Simulation summary

compound & space group & case & theory & remark & result & experimental value \\
\hline
Ag$_{2}$Pd$_{5}$Zr & I4/mmm, tetragonal & - & MACE-MPA-0 (machine-learned potential) & - & formation energy per atom -0.4 eV per atom & - \\
AgAuNiIn & P3m1 & - & HISS+SOC & - & calculated bandgap energy 0.0 eV & - \\
Ni$_{5}$Co$_{7}$ & Pmm2, orthorhombic & uniaxially strained by +3% along [001] & EAM (force field) & - & strain energy E$_{s}$ 3.405 meV per atom; uniaxial tensile stress (negative in compression) 3.419 GPa & - \\
CsCl-type PdMn & - & (111)-plane biaxial strain: -3% & SevenNet-l3i5 (machine-learned potential) & not the ground state & volume 15 Å³/atom & unstrained PdMn (Pm-3m): volume = 15.63 Å³/atom (diffraction) \\
AuCuY$_{2}$Mg$_{3}$ & P1, triclinic & - & SevenNet-l3i5 (machine-learned potential) & - & volume 24 Å³/atom & - \\
AuZn5Ga4 & R-3m & - & DFT-PBEsol & - & volume 16 Å³/atom & - \\
Cu$_{2}$MgSiSSe$_{3}$ & P1, triclinic & 67% unlike-species pairs, P1 ordering & hybrid DFT (HSE06) & - & volume 21 Å³/atom & - \\
CdZnHgBeS$_{4}$ & Cm, monoclinic & - & hybrid DFT (HSE06) & - & calculated bandgap energy 2.2 eV & - \\
ZrBa$_{2}$S$_{2}$Te$_{2}$ & I4/mmm, tetragonal & - & DFT-PBEsol & - & volume 30 Å³/atom & - \\
CuPt$_{6}$Sb & P4/mmm, tetragonal & 67% unlike-species pairs, P4/mmm ordering & rev-vdW-DF2 & doubtful: it includes the strain energy of another functional's geometry & total-energy difference E − E(ordered Fm$\bar{3}$m) -19.29 meV per atom & - \\
NiO & - & two-dimensional structure, at the lattice parameters of SnO & DFT-PBEsol & - & spin polarization P close to the Fermi level -28.67 % & - \\
GaWBa$_{2}$O$_{6}$ & Fm$\bar{3}$m, cubic & - & PET-MAD-S 1.6 (machine-learned potential) & - & incompressibility 158 GPa & - \\
Pd$_{3}$PtNb$_{2}$ & Pmm2, orthorhombic & - & vdW-DF-cx & doubtful: it includes the strain energy of another functional's geometry & formation energy per atom -0.5 eV per atom & - \\
CoTa$_{7}$ & Im$\bar{3}$m, cubic & - & EAM (force field) & - & volume 17 Å³/atom & - \\
1T-TiS2 & P-3m1 & +1% uniaxial strain along [0001] & DFT (LDA) & - & volume 17 Å³/atom & unstrained TiS2 (P-3m1): volume = 19.14 Å³/atom (diffraction) \\
Cr2CdC & R3m & on the lattice of Cr2AlC & DFT (r2SCAN) & - & ⟨d$_{NN}$⟩ 2.111 Å; average distance from the Cd site to its 12 nearest neighbors 2.767 Å & - \\
Al$_{3}$NiPdPtZr$_{3}$ & P$\bar{6}$, hexagonal & - & MACE-MPA-0 (machine-learned potential) & - & volume 17 Å³/atom & - \\
Nb$_{5}$Ta$_{4}$ & I4/mmm, tetragonal & - & DFT-PBEsol & - & electronic density of states near the Fermi level (within about 0.2 eV) 1.363 states/eV per atom & - \\
PtSn$_{3}$SSe$_{7}$ & Cm, monoclinic & - & rVV10 & - & lowest zone-center optical phonon frequency (negative if imaginary) 25.72 cm-1 & - \\
CuAgGa2S3Te & Cm & - & DFT-PBEsol & doubtful: two programs disagree under PBEsol & volume 21 Å³/atom & - \\
GaCd$_{2}$LiS$_{4}$ & I$\bar{4}$, tetragonal & - & PBEsol+D3(BJ) & - & effective mass of electrons 0.21 m_0 & - \\
AuNiZr$_{2}$ & Pmc2$_{1}$, orthorhombic & - & DFT (r2SCAN) & - & volume 19 Å³/atom & - \\
Ca$_{3}$SeTe$_{2}$ & P$\bar{3}$m1, trigonal & - & SevenNet-0 (machine-learned potential) & - & formation energy per atom -1.8 eV per atom & - \\
CuPdCo$_{4}$ & P$\bar{6}$, hexagonal & uniaxially strained by +1.6% along [11$\bar{2}$0] & WC & - & magnetic moment per atom 1.2 μB per atom & - \\